Computed values

We ran r2SCAN meta-GGA on Sr2P2O7 in C2/m and found that its theoretical least direct gap is 5.82 eV. We ran HSE06 hybrid DFT on FeBrCl₅ in C2 and found that its theoretical least direct gap is 0.75 eV. We ran r2SCAN meta-GGA on SrAgAsO₄ in Cmcm and found that its theoretical least direct gap is 2.79 eV. When KCoB₄O₆F₃ in P2₁/c is calculated with HSE06 hybrid DFT, the theoretical least direct gap is 5.09 eV. We ran HSE06 hybrid DFT on Sr₅Nb₄O₁₅ in P3̄c1 and found that its theoretical least direct gap is 4.42 eV and its theoretical band gap with spin-orbit coupling is 4.37 eV. As measured, it has an optical gap of 4.04 eV (at an unstated temperature, from the onset of diffuse reflectance, on a powder). When C₁₀H₈FNO₄ in P1̄ is calculated with HSE06 hybrid DFT, the theoretical least direct gap is 2.48 eV and the theoretical band gap with spin-orbit coupling is 2.40 eV. We ran r2SCAN+rVV10 on Tl2PaI4Br2 in C2/m and found that its theoretical least direct gap is 1.07 eV and its theoretical band gap with spin-orbit coupling is 0.91 eV. We ran HSE06 hybrid DFT on C₂₀H₂₃N₃O₇ in P1 and found that its theoretical least direct gap is 2.92 eV and its theoretical band gap with spin-orbit coupling is 2.90 eV. When CuGe₂P₃ in Imm2 is calculated with HSE06 hybrid DFT, the theoretical least direct gap is 0.60 eV, the theoretical band gap with spin-orbit coupling is 0.33 eV and the theoretical least direct gap with spin-orbit coupling is 0.61 eV. In the lab, CuGe2P3 (E1, F-43m) shows an optical gap of 0.9 eV (powder, 300 K, diffuse reflection). In the lab, CuGe2P3 (phase not stated) shows a band gap of 0.9 eV (298 K). When Na3GdBr3Cl3 in R3 is calculated with HSE06 hybrid DFT, the theoretical least direct gap is 5.70 eV. When SrInAlTe₄ in P4/nbm is calculated with HSE06 hybrid DFT, the theoretical least direct gap is 1.74 eV, the theoretical band gap with spin-orbit coupling is 1.27 eV and the theoretical least direct gap with spin-orbit coupling is 1.47 eV. We ran HSE06 hybrid DFT on Li4Pb3O8 in R-3m and found that its theoretical least direct gap is 2.37 eV, its theoretical band gap with spin-orbit coupling is 2.38 eV and its theoretical least direct gap with spin-orbit coupling is 2.38 eV. We ran HSE06 hybrid DFT on CsIn₂PuCl₆ in P1 and found that its theoretical least direct gap is 3.19 eV. We ran HSE06 hybrid DFT on C₄H₃KO₄ in Pbcm and found that its theoretical least direct gap is 4.80 eV and its theoretical band gap with spin-orbit coupling is 4.72 eV. We ran GW (G0W0@r2SCAN) on NaYS₂ in R3̄m and found that its theoretical least direct gap is 4.91 eV, its quasiparticle weight at valence top is 0.78, its quasiparticle weight at conduction bottom is 0.81, its theoretical band gap with spin-orbit coupling is 3.98 eV and its theoretical least direct gap with spin-orbit coupling is 4.88 eV. When NaYS2 (R-3m) is measured, the optical gap is 4.01 eV (at room temperature, from photoluminescence excitation spectra, on an Eu-doped single crystal). We ran HSE06 hybrid DFT on Eu₂ZnSi₂O₇ in P4̄2₁m and found that its theoretical least direct gap is 2.10 eV. When Rb₃Sm₃ZrSe₈ in R3̄m is calculated with HSE06 hybrid DFT (remark: 4f levels left out), the theoretical least direct gap is 2.17 eV. We ran GW (G0W0@r2SCAN) on calcite CaCO₃ and found that its theoretical least direct gap is 9.08 eV, its quasiparticle weight at valence top is 0.80 and its quasiparticle weight at conduction bottom is 0.87. When CsB₃S₅ in P2₁2₁2₁ is calculated with r2SCAN meta-GGA, the theoretical least direct gap is 3.02 eV. We ran HSE06 hybrid DFT on Ba₃AsN in P6₃/mmc and found that its theoretical least direct gap is 1.46 eV and its theoretical band gap with spin-orbit coupling is 1.42 eV. We ran HSE06 hybrid DFT on NiCr₃O₆ in R3 and found that its theoretical least direct gap is 1.62 eV. We ran HSE06 hybrid DFT on Cu3TiO4 in P2/m and found that its theoretical least direct gap is 2.11 eV. We ran HSE06 hybrid DFT on Li3PaSe4 in P2/c and found that its theoretical least direct gap is 2.30 eV, its theoretical band gap with spin-orbit coupling is 2.11 eV and its theoretical least direct gap with spin-orbit coupling is 2.14 eV. We ran HSE06 hybrid DFT on CuOs₂F₁₂ in P1̄ and found that its theoretical least direct gap is 3.41 eV. We ran HSE06 hybrid DFT on KV₃O₇ in C2/m and found that its theoretical least direct gap is 2.30 eV. We ran HSE06 hybrid DFT on Sr5Al3F19 in I4/m and found that its theoretical least direct gap is 9.32 eV and its theoretical band gap with spin-orbit coupling is 9.30 eV. We ran HSE06 hybrid DFT on NiAsO₃ in P1 and found that its theoretical least direct gap is 4.37 eV. We ran r2SCAN meta-GGA on CuAl₃Se₅ in P1 and found that its theoretical least direct gap is 2.16 eV. When CuFeCl5 in P-1 is calculated with HSE06 hybrid DFT, the theoretical least direct gap is 2.55 eV. When CeIrH₄ in C2/c is calculated with HSE06 hybrid DFT, the theoretical least direct gap is 2.23 eV. When KCuNpCl6 in P-31c is calculated with r2SCAN+U+rVV10, the theoretical least direct gap is 1.05 eV and the theoretical band gap with spin-orbit coupling is 1.00 eV. When TlScGeCl₆ in P312 is calculated with HSE06 hybrid DFT, the theoretical least direct gap is 4.21 eV, the theoretical band gap with spin-orbit coupling is 3.97 eV and the theoretical least direct gap with spin-orbit coupling is 4.17 eV.